Calculated properties

Crystal & Space group & System & Functional & Remark & Result & observed \\
\hline
K2HfH6 & No. 189 & biaxially strained by +1.5% in the (0001) plane & PET-MAD-S 1.6 (machine-learned potential) & - & energy difference ΔE with respect to the unstrained lattice 1.584 meV per atom; average in-plane stress (σ_xx + σ_yy)/2 (tensile > 0) 1.337 GPa & - \\
TaNbRu & No. 107 & - & PET-MAD-S 1.6 (machine-learned potential) & - & cell volume per atom 16.5 Å^3/atom & - \\
MgWPt2 & No. 123 & - & r²SCAN & - & cell volume per atom 15.4 Å^3/atom & - \\
K4PdPtH4 & Cmmm & - & GGA-PBEsol & - & bulk modulus K 19 GPa & - \\
Cd3Zn3Se5Te & P3m1 & - & PET-MAD-S 1.6 (machine-learned potential) & - & softest optical mode frequency at q = 0 (negative if unstable) 23.69 1/cm & - \\
Fe3CoB2 & Fmm2 & - & HISS & - & cell volume per atom 9.5 Å^3/atom & - \\
hexagonal CdS & - & -2.25% [1-100] uniaxial strain, lateral dimensions fixed & DFT-LDA & - & energy difference ΔE with respect to the unstrained lattice 3.569 meV per atom; σ_uniaxial (tensile > 0) -2.113 GPa & - \\
Be2SnSiAs4 & No. 82 & - & PET-OMat-S (machine-learned potential) & - & G_H 46.33 GPa; E_Hill 112.9 GPa; elastic stiffness constant C11 111.4 GPa; elastic stiffness constant C12 44.66 GPa; elastic stiffness constant C13 44.48 GPa; elastic stiffness constant C33 111.4 GPa & - \\
B2Al4N3As3 & No. 156 & - & PET-MAD-S 1.6 (machine-learned potential) & - & cell volume per atom 14.0 Å^3/atom & - \\
Fe3PdC & Pm-3m & - & GGA-PBEsol & - & calculated band-gap energy 0.00 eV & - \\
BiSbSe2Te & P21/m & at 3 GPa & r2SCAN+D3(BJ) & - & calculated direct band gap 0.572 eV & BiSbSe2Te (tetradymite solid solution, R-3m) at ambient pressure: band gap = 0.3 eV (77 K, scanning tunneling spectroscopy) \\
BiCuSeO & No. 129 & at 6 gigapascals & PET-OMAD-S (machine-learned potential) & - & isotropic average of the lattice thermal conductivity tensor at 300 K 2.823 W m⁻¹ K⁻¹; lattice thermal conductivity perpendicular to the c axis at 300 K 3.466 W m⁻¹ K⁻¹; c-axis lattice thermal conductivity at 300 K 1.539 W m⁻¹ K⁻¹; direction-averaged lattice contribution to the thermal conductivity at 300 K with every element isotopically pure 2.829 W m⁻¹ K⁻¹ & BiCuSeO (P4/nmm): thermal conductivity = 0.9 W/(m K) (298 K, undoped, total); BiCuSeO (P4/nmm) at ambient pressure: thermal conductivity = 1 W/(m K) (polycrystal, 298 K) \\
TiPdAg2 & No. 59 & - & MACE-MPA-0 (machine-learned potential) & - & formation energy per atom -0.19 eV per atom & - \\
Mg2Cd2TeS3 & No. 8 & - & r2SCAN+D3(BJ) & doubtful: it includes the strain energy of another functional's geometry & ΔH_mix relative to MgCdS2 (Cm) and MgCdTe2 (Cm) 32.88 meV per atom & - \\
Pb4CdSTe4 & No. 160 & applied [11-20]–[1-100] shear of +3.6% & HSE & - & calculated direct band gap 1.163 eV; energy difference ΔE with respect to the unstrained lattice 1.313 meV per atom; tangential stress 0.390 GPa & - \\
YSc2Cu3O6 & No. 12 & - & GGA-PBEsol & doubtful: it relaxed to a cell whose proportions differ from the given one's by over 8% & total (electronic + ionic) dielectric constant 13.3 & - \\
body-centered cubic Ta & - & - & AM05+SOC & - & N(E) within ~0.2 eV of E_F 1.364 states/eV per atom; mean magnitude of the group velocity on the Fermi surface 5.911 10⁵ m/s & - \\
Zr2Ni2Sn & No. 65 & +1.5% (010) biaxial strain, out-of-plane dimension fixed & r²SCAN & - & softest optical mode frequency at q = 0 (negative if unstable) 86.36 1/cm & - \\
YSeI & Pmmn & -3% biaxial strain in the (001) plane, other dimensions held & sX-LDA & - & calculated band-gap energy 2.34 eV & - \\
Pt8AgAu & No. 10 & - & r²SCAN & - & softest optical mode frequency at q = 0 (negative if unstable) 31.70 1/cm & - \\
hexagonal La2O3 & P-3m1 & +0.8% biaxial strain in the (10-10) plane & HSE & - & calculated direct band gap 5.369 eV & La2O3 (C-form, Ia-3): optical gap = 5.6 eV (film, onset of strong absorption, UV absorption edge) \\
Rh2PdSn & No. 139 & - & DFT-LDA & - & formation energy per atom -0.30 eV per atom & - \\
Na4Br3Cl & Pm-3m & - & DFT-LDA & - & ΔH_mix relative to NaBr (Fm-3m) and NaCl (Fm-3m) 9.486 meV per atom & - \\
Hf5ZrO6 & No. 174 & - & r²SCAN & without LO-TO splitting & top zone-centre optical mode 550 1/cm & - \\